First-principles data

## SrAl2ZrO6 [R32]
WC results
computed lowest direct band-gap energy E_dir: 3.523 eV

## γ-GeTe [Pnma], (001) in-plane biaxial strain of +2%
LDA+SOC results
computed lowest direct band-gap energy E_dir: 0.530 eV

## 1T-HfSe2, (0001) in-plane biaxial strain of +3%
rev-vdW-DF2 results
computed lowest direct band-gap energy E_dir: 1.278 eV
lab value: unstrained HfSe2 (1T, P-3m1): smallest direct gap 2.02 eV (reflectivity)

## tetragonal HfZrO4 [I4_1/a]
HSE06@PBE results
computed lowest direct band-gap energy E_dir: 6.347 eV

## Zn5SSe3Te [Imm2], +3% biaxial strain in the (001) plane
LDA results
computed lowest direct band-gap energy E_dir: 1.166 eV

## trigonal MgCd2ZnS4 [P3m1], +2% [1-100] uniaxial strain, lateral dimensions fixed
HSE06@PBE results
computed lowest direct band-gap energy E_dir: 2.397 eV

## Ca2ScNbO6 [P4/mmm]
GW (G₀W₀@PBE) results
computed lowest direct band-gap energy E_dir: 2.949 eV

## trigonal Ga3AlP4 [P3m1], ε_[0001] = -2%, uniaxial
GW (G₀W₀@PBEsol) results
computed lowest direct band-gap energy E_dir: 2.122 eV

## orthorhombic Pb4Zr2Sb2O13 [Imm2]
PBE0@PBE results
computed lowest direct band-gap energy E_dir: 4.227 eV

## zinc-blende CdTe [F-43m]
HSE06@PBE results
computed lowest direct band-gap energy E_dir: 1.280 eV
lab value: band gap 1.5 eV (bulk)

## monoclinic Cu2InGaO4 [P2/m]
RPBE results
computed lowest direct band-gap energy E_dir: 0.362 eV

## trigonal HfSSe [P3m1], +1.5% shear deformation between [1-100] and [11-20]
GW (G₀W₀@PBE) results
computed lowest direct band-gap energy E_dir: 2.319 eV

## rhombohedral TiRuO3 [R3c]
r2SCANh results
computed lowest direct band-gap energy E_dir: 1.260 eV

## tetragonal Cs3CdCl5 [I4/mcm]
PBE results
computed lowest direct band-gap energy E_dir: 3.420 eV

## ferroelectric LiNbO3, initialized in the R3c phase
HSE06@PBE results
computed lowest direct band-gap energy E_dir: 5.484 eV
lab value: smallest direct gap 3.9 eV (single crystal, 298 K, direct transition)

## Cs2PdC2 [P-3m1]
HSE06@PBE results
computed lowest direct band-gap energy E_dir: 2.745 eV

## CaAl2HfO6 [Imm2]
LDA results
computed lowest direct band-gap energy E_dir: 4.072 eV

## tetradymite-type Sb2SeTe2, +1.6% (0001) biaxial strain, out-of-plane dimension fixed
r2SCAN+D3(BJ) results
computed lowest direct band-gap energy E_dir: 0.172 eV
lab value: unstrained Sb2SeTe2 (R-3m): band gap 0.34 eV (296 K, optical transmission)

## ST12 C
SCC-DFTB (tight binding) results
computed lowest direct band-gap energy E_dir: 7.329 eV
lab value: C (diamond): smallest direct gap 7.3 eV (E0' transition)

## orthorhombic Ge2N2O [Cmc2_1], (001) in-plane biaxial strain of +1%
PBE results
computed lowest direct band-gap energy E_dir: 2.793 eV

## monoclinic Ag4ClI3 [Cm], at p = 0.5 GPa
HSE06+D3(BJ) results
computed lowest direct band-gap energy E_dir: 2.354 eV

## monoclinic Pb4SnSe3Te2 [Cm]
PW91 results
computed lowest direct band-gap energy E_dir: 0.399 eV

## trigonal InGa2Al3N6 [P3m1]
PBE0 results
computed lowest direct band-gap energy E_dir: 3.123 eV

## orthorhombic PbBr2 [Cmce]
PBE0@PBE results
computed lowest direct band-gap energy E_dir: 4.107 eV
lab value: PbBr2 (Pnma): band gap 4.1 eV (8 K, two-photon excitation spectroscopy)